Calculated properties

## Rb$_2$CuAuCl$_2$Br$_4$ [I4/mmm], 1 GPa
r²SCAN results
volume: 28.6 Å³ per atom

## MnAl$_2$Pb [P6$_3$/mmc]
r2SCAN-L results
remark: doubtful
largest spin moment on one atom: 1.658 μB

## C$_{34}$H$_{44}$ [P$\bar{1}$], 4.5 GPa
DFT-LDA results
remark: doubtful
hole mass (harmonic mean over directions): 3.377 m_e

## LaFe$_2$Ga [P6$_3$/mmc], spin-paired calculation
HSE results
remark: doubtful: it includes the strain energy of another functional's geometry
energy relative to the ferromagnetic start: 1212 meV per Fe atom

## HgI [F$\bar{4}$3m], 0.5 GPa
rev-vdW-DF2 results
volume: 45.5 Å³ per atom
measured: HgI (I4/mmm) at ambient pressure: volume = 34.92 Å³/atom (150 K, diffraction)

## TaSi$_3$C$_4$ [R3m]
SevenNet-l3i5 (machine-learned potential) results
volume: 11.4 Å³ per atom

## Pb$_2$Cd$_5$SeTe$_6$ [R3m]
BEEF-vdW results
remark: doubtful: it includes the strain energy of another functional's geometry
energy of formation: -0.31 eV per atom

## Pd2Ni13 [P-1]
HSE results
calculated band gap: 0.00 eV

## In2Au2Sn3 [I4/mmm]
GGA-PBEsol results
lattice constant a: 3.297 Å
lattice constant c: 29.58 Å
density: 10.12 g/cm³
mean distance to the nearest neighbour: 3.062 Å
shortest distance from In to its first shell of neighbours: 2.952 Å
longest distance from In to its first shell of neighbours: 3.752 Å

## Ba3In2O5Se [P4/mmm]
HSE results
calculated band gap: 1.57 eV

## antiperovskite Ti$_3$AlN, +3% (111) biaxial strain
SCAN+rVV10 results
remark: doubtful
energy relative to the unstrained cell: 19.46 meV/atom

## beta-NaFeO2-type MgSiN$_2$, 6 GPa
AK13 results
hole mass (harmonic mean over directions): 1.645 m_e
median energy of the optical transitions: 10.86 eV

## Ca$_4$CdSn$_2$ [R$\bar{3}$m], 2 GPa
r²SCAN results
lattice constant a: 5.294 Å
lattice constant c: 25.84 Å
density: 4.052 g/cm³
mean distance to the nearest neighbour: 3.210 Å
shortest distance from Sn to its first shell of neighbours: 3.186 Å
longest distance from Sn to its first shell of neighbours: 3.290 Å

## AuInSn [R3m]
DFT-LDA results
density of states within about 0.2 eV of the Fermi level: 0.446 states/eV per atom

## GaAl$_5$P$_5$As [P3m1], -1.2% (0001) biaxial strain
GFN1-xTB (tight binding) results
volume: 21.3 Å³ per atom

## Sc$_2$H$_2$IBr$_3$ [P3m1]
HSE06+D3 results
volume: 20.8 Å³ per atom

## ScGaAlN$_3$ [P3m1]
DFT-LDA results
volume: 9.4 Å³ per atom

## CdSnTe2 [P4/mmm]
DFT-LDA results
elastic Debye temperature: 214.0 K

## TiTe3 [P21/m], +1.5% uniaxial strain along [100]
rev-vdW-DF2 results
volume: 27.2 Å³ per atom

## TlCdCrBr$_6$ [P312]
rSCAN results
net moment: 0.33 μB per atom

## MgTe [P-3m1]
r2SCAN+D3(BJ) results
hole mass (harmonic mean over directions): 0.447 m_e
shear modulus (Hill average): 9.54 GPa
Young's modulus (Hill average): 25.07 GPa
elastic constant C11: 53.35 GPa
elastic constant C12: 30.05 GPa

## PtCd$_7$ [Fm$\bar{3}$m]
HSE results
density of states within about 0.2 eV of the Fermi level: 0.216 states/eV per atom

## VCo$_3$ [P6$_3$/mmc], -1.5% (0001) biaxial strain
HSE results
calculated band gap: 0.00 eV

## BaPtGe [P2$_1$3], -1% (001) biaxial strain
GGA-PBEsol results
density of states within about 0.4 eV of the Fermi level: 0.290 states/eV per atom
energy relative to the unstrained cell: 1.440 meV/atom
mean in-plane stress, positive in tension: -0.844 GPa